{"formula": "B₂LiNdO₆Rb₂", "sg": "Pbcm, orthorhombic", "xc": "HSE", "remark": "4f levels left out", "calculated band-gap energy [eV]": 6.05}
{"formula": "C₁₂H₁₃CsO₉", "sg": "P1̄, triclinic", "xc": "HSE", "calculated band-gap energy [eV]": 5.57}
{"formula": "Sb4O5Br2", "sg": "P21/c", "xc": "HSE", "calculated band-gap energy [eV]": 3.25, "observed": "band gap = 3.4 eV (powder, UV-vis absorption edge)"}
{"formula": "Ba₃CaO₉Pu₂", "sg": "P3̄m1, trigonal", "xc": "HSE", "calculated band-gap energy [eV]": 3.02}